| formula | space group | case | method | remark | result | lab value |
|---|---|---|---|---|---|---|
| Hf₄ZrS₅Se₅ | No. 156 | - | SevenNet-0+D3(BJ) (machine-learned potential) | - | Hill-averaged shear modulus GH 23.51 GPa; modulus of elasticity (Hill average) 59.35 GPa; elastic constant C11 114.0 GPa; elastic constant C12 34.68 GPa; elastic constant C13 16.14 GPa; elastic constant C33 49.53 GPa | - |
| Co2NiAl | Fm-3m | -1.6% uniaxial strain along [111] | PBEsol+DMFT | - | largest screened d-shell local moment in the paramagnetic phase 0.543 Bohr magnetons; max. instantaneous d moment 1.458 Bohr magnetons; quasiparticle mass enhancement factor m*/mb 1.961 | - |
| Au₅Ag₄ | No. 139 | - | r2SCAN+rVV10 | doubtful: it includes the strain energy of another functional's geometry | ΔHf -0.06 eV atom⁻¹ | - |
| NbCu3 | Fm-3m | - | r²SCAN | - | lattice constant a 5.946 angstrom; volumetric mass density 8.957 g/cm3; average nearest-neighbour interatomic distance 2.575 angstrom | - |
| ordered Si₀.₇₅Ge₀.₂₅C | No. 8 | Cm-ordered, unlike-pair fraction 33% | HSE | - | ΔHf -0.13 eV atom⁻¹ | - |
| Cr₃Mo₃Si₂ | No. 148 | - | r²SCAN | - | density of states N(E) averaged over approximately EF ± 0.4 eV 0.592 states/eV per atom | - |
| W₂Ru₅Ni | No. 38 | biaxial ε∥ = +2%, (001) plane | r²SCAN | - | maximum first-shell bond length around nickel 2.775 angstrom; perpendicular strain ε⊥ along the (001) normal -1.472 % | - |
| UIrGa₅ | No. 123 | +0.5% uniaxial deformation along [100] | GGA-PBEsol | without LO-TO splitting | top zone-centre optical mode 249 cm⁻¹ | - |
| Rb₂KCu₃Sb₂ | No. 166 | - | GGA-PBEsol | - | median of the optical transition energies 2.981 eV | - |
| AuCu4Ni2 | P-1 | - | SCAN+rVV10 | doubtful: it includes the strain energy of another functional's geometry | ΔHf 0.02 eV atom⁻¹ | - |
| Ni₇AlGe₂ | No. 139 | biaxial ε∥ = +0.75%, (001) plane | r²SCAN | - | lattice constant a 3.715 angstrom; c lattice constant 17.85 angstrom; volumetric mass density 7.862 g/cm3; average nearest-neighbour interatomic distance 2.358 angstrom; distance from aluminum to the closest atom in its first coordination shell 2.477 angstrom; maximum first-shell bond length around aluminum 2.627 angstrom | - |
| Co₇RuNi₂ | No. 156 | - | r²SCAN | - | volumetric mass density 9.474 g/cm3; average nearest-neighbour interatomic distance 2.447 angstrom; lattice constant a 2.518 angstrom; c lattice constant 20.15 angstrom; mean distance d_avg of the 12 nearest atoms from the Ru site 2.556 angstrom | - |
| Sc₄CoNi₃Ga₈ | No. 8 | - | HSEsol | - | calculated Eg 0.00 eV | - |
| RbCuF6 | R-3 | on the lattice of CsCuF6 | HSE | - | average nearest-neighbour interatomic distance 1.931 angstrom | - |
| Zr₂TiMoN₄ | No. 10 | - | r²SCAN | - | mean atomic volume 10.9 Å3/atom | - |
| Sr₃Al₃Si₂VO₁₄ | No. 150 | - | HSE | - | calculated Eg 3.47 eV | - |
| Pd₃Ni₂ | No. 15 | non-spin-polarized | GGA-PBEsol | - | mean atomic volume 13.0 Å3/atom | - |
| Cu4O3 | I41/amd | -1.6% biaxial strain in the (110) plane | HSE | doubtful | calculated Eg 1.79 eV | Cu4O3 (I41/amd): band gap = 1.34 eV (film, UV-visible transmission) |
| C12H18P2O5 | P1 | at 1.5 GPa | r2SCAN+D3(BJ) | - | hole eff. mass (directional harmonic avg.) 0.986 mₑ | - |
| CH₃SiNO | No. 62 | at p = 2 GPa | r2SCAN+D3(BJ) | without LO-TO splitting | top zone-centre optical mode 2377 cm⁻¹ | - |
| Y₄Ag₄Se₃STe₄ | No. 6 | - | r²SCAN | - | calculated Eg 1.90 eV | - |
| PdFe₁₅ | No. 221 | - | GGA-PBEsol | - | mean atomic volume 11.4 Å3/atom | - |
| PbS | No. 38 | biaxial ε∥ = +0.5%, (001) plane | GGA-PBEsol | - | ΔE vs. the undeformed cell 0.103 meV/atom; half-trace of the in-plane stress tensor (compression negative) 0.158 GPa | - |
| Zr₂NbReS₈ | No. 44 | - | HSE06+D3(BJ) | - | mean atomic volume 19.0 Å3/atom | - |